Computed values

| compound | symmetry | system | theory | remark | calculated electronic band gap [eV] | experiment |
|---|---|---|---|---|---|---|
| orthorhombic KCO₂ | Pbam, no. 55 | - | revPBE | - | 2.82 | - |
| Co3PtSi4 | R3 | - | LAK | - | 0.00 | - |
| 2H-ScCuO₂ | P6₃/mmc, no. 194 | - | PBEsol | - | 2.33 | ScCuO2 (phase not stated): band gap = 3.5 eV |
| TaNbV2O10 | Pm | +3.38% shear strain between [010] and [100] | PW91 | - | 1.62 | - |
| CdI2-type HfSe₂ | - | - | HSEsol | - | 0.85 | band gap = 1.13 eV (CdI2 type, indirect, optical absorption) |
| rhombohedral Ru₃Co₂Ga₅ | R3̄m, no. 166 | +3% (0001) biaxial strain, out-of-plane dimension fixed | r2SCAN | - | 0.00 | - |
| LiInO2 | I41/amd | +3.6% biaxial strain in the (001) plane | HSE06@PBE | - | 3.31 | LiInO2 (I41/amd): optical gap = 4.0 eV (from a Tauc plot, at an unstated temperature, by diffuse reflectance, on a powder) |
| monoclinic ScAlSi₂O₇ | C2, no. 5 | - | HSE06 | - | 6.52 | - |
| orthorhombic Pb₂ScTaS₆ | Pmma, no. 51 | - | HSEsol | - | 0.99 | - |
| rhombohedral BePbAs₂ | R3m, no. 160 | - | HSE03 | - | 0.00 | - |
| orthorhombic BiTaO₄ | Cmmm, no. 65 | - | optB86b-vdW | - | 1.81 | BiTaO4 (P-1): band gap = 2.77 eV (powder, UV-visible diffuse reflectance) |
| trigonal VSnPtSe₆ | P3m1, no. 156 | under biaxial strain of +2% in the (0001) plane | HSEsol | - | 0.00 | - |
| tetragonal Hf₂Ti₂VN₅ | I4/mmm, no. 139 | under biaxial strain of +2% in the (001) plane | PBE | - | 0.00 | - |
| Zn2PCl | - | sheet | PBE0@PBE | - | 1.84 | - |
| InAlSb2 | P-4m2 | at 2 GPa | HSE06+D3(BJ) | - | 1.48 | - |
| orthorhombic IrHf₂NbO₈ | Cmm2, no. 35 | ε_[100] = -2.4%, uniaxial | PBE | - | 0.40 | - |
| cubic C | Fd3̄m, no. 227 | external pressure of 3 GPa | GW (G₀W₀@PBE) | - | 5.41 | C (diamond, Fd-3m) at ambient pressure: band gap = 5.6 eV (0 K) |
| tetragonal ZrO₂ | P4₂/nmc, no. 137 | external pressure of 5 GPa | r2SCAN | - | 4.60 | ZrO2 (tetragonal, P42/nmc) at ambient pressure: band gap = 5.8 eV |
| fluoroperovskite CsCaF₃ | - | - | LDA+U | - | 6.83 | - |
| rhombohedral Li₂TaOsO₆ | R3, no. 146 | - | LAK | - | 0.93 | - |
| LiBr | F-43m | - | GW (G₀W₀@PBE) | - | 7.55 | LiBr (Fm-3m): band gap = 7.6 eV |
| trigonal GeBi₂Sb₂Se₇ | P3m1, no. 156 | sheared by +4.5% between the [11̄00] and [0001] axes | PBE0@PBE | doubtful: the step to a band edge, which was taken from another method's bands, may not hold here | 0.71 | - |
| hexagonal Na₆SbBi | P6̄m2, no. 187 | ε_[0001] = +2%, uniaxial | revPBE | - | 0.00 | - |
| trigonal Re₄S₃Te₅ | P3m1, no. 156 | - | rev-vdW-DF2 | - | 0.00 | - |